First-principles data

CsGeI3 (R3m), on the r2SCAN+rVV10 structure | G₀W₀@HSE06 | theoretical band gap: 1.52 eV [lab value: band gap 1.6 eV]
cotunnite-type BaH2 | DFT-HSE06 | theoretical band gap: 3.84 eV
chalcopyrite ZnGeAs2, single point on the r2SCAN geometry | PBE0 | theoretical band gap: 1.61 eV [lab value: band gap 1.15 eV (chalcopyrite, at Γ)]
orthorhombic CsErZnTe3 (Cmcm), using the r2SCAN-rVV10 relaxed structure | G₀W₀@HSE06 (remark: 4f levels left out) | theoretical band gap: 2.81 eV [lab value: band gap 2.12 eV (orthorhombic, approximate)]
antifluorite K2Te, using the r2SCAN-rVV10 relaxed structure | G₀W₀@PBE | theoretical band gap: 3.80 eV
cubic ZrW2O8 (P213) | MS2 | theoretical band gap: 3.95 eV [lab value: band gap 4.0 eV]
tetragonal Sm2Ti2O5S2 (I4/mmm), single point on the r2SCAN geometry | HLE17 (remark: 4f levels left out) | theoretical band gap: 0.78 eV [lab value: band gap 2.0 eV (approximate value)]
rock-salt MnO (Fm-3m) | DFT-r2SCAN | theoretical band gap: 1.70 eV [lab value: band gap 3.6 eV]
monoclinic AlVTe2O8 (P21/c), using the r2SCAN-rVV10 relaxed structure | r²SCANh | theoretical band gap: 3.71 eV [lab value: band gap 2.9 eV (UV-vis diffuse reflectance)]
orthorhombic CsErZnSe3 (Cmcm) | DFT-HSE06 (remark: 4f levels left out) | theoretical band gap: 3.15 eV [lab value: optical gap 2.56 eV (for the face normal to the 10.9 Å axis, at an unstated temperature, by optical absorption, on a single crystal)]
hercynite (FeAl2O4) | rev-vdW-DF2 | theoretical band gap: 0.00 eV
orthorhombic CsSnI3 (Pnma), using the r2SCAN-rVV10 relaxed structure | CAM-B3LYP (remark: it relaxed far from the starting structure) | theoretical band gap: 3.31 eV